First-principles data

Compound; Space group; Case; measured; Theory; Average volume per atom [A^3/atom]
HfSiC2; P3m1; +1.5% biaxial strain parallel to (0001); -; PBE; 13.5
Ce3Hg; I4/mmm; -; -; MACE-MPA-0 (machine-learned potential); 26.8
PtSi; P6_3mc; -; PtSi (Pnma): volume = 14.95 Å³/atom (diffraction); PBE; 19.7
Ba2ZnMoO6; Fm-3m; -0.75% biaxial strain parallel to (001); -; PBEsol; 13.0
In4Ga3AlN8; P-4; +1% biaxial strain parallel to (001); -; GFN1-xTB (tight binding); 14.9
Ta2WCo9; R3m; uniaxial strain ∥ [11-20]: +1.5%; -; EAM (force field); 12.2
Nb2ZrMoO8; Pmm2; -; -; PET-OMat-S (machine-learned potential); 10.8
In; Pm-3m; -; In (I4/mmm): volume = 26.02 Å³/atom (diffraction); PBEsol; 27.3
cubic BaTiO3; -; -1.5% biaxial strain parallel to (001); unstrained BaTiO3 (Pm-3m): volume = 12.89 Å³/atom (diffraction); optB88-vdW; 12.8
NbW3S8; Pmm2; +1.2% biaxial strain in the (010) plane; -; GFN1-xTB (tight binding); 17.2
MgCdZn2Te4; Cm; -; -; SevenNet-0 (machine-learned potential); 32.4
Pb2FeNbO6; Pmm2; -; -; PET-OMat-S (machine-learned potential); 14.5
Zr2InS3; P-3m1; P = 0.5 GPa; -; PBE; 21.7
Pb2TeS; R-3m; -; -; r²SCAN; 30.5
ε-FeSi; P213; -; -; LDA; 10.4
Ge3Sn; P-4m2; -; -; PET-OMAD-S (machine-learned potential); 25.6